Computed values

Ca3H2Sn in Cmcm by r2SCAN meta-GGA => average volume per atom 22 Å³/atom [measured: volume = 21.93 Å³/atom (296 K, diffraction)]
LiNaO4V2 in Amm2 by r2SCAN+U => average volume per atom 10 Å³/atom
Mn6O8V in P-42m by r2SCAN+U => density ρ 4.08 g/cm3
BeCaF4 in I4_1/a by DFT (PBE) => total magnetic moment per atom 0.0 Bohr magnetons per atom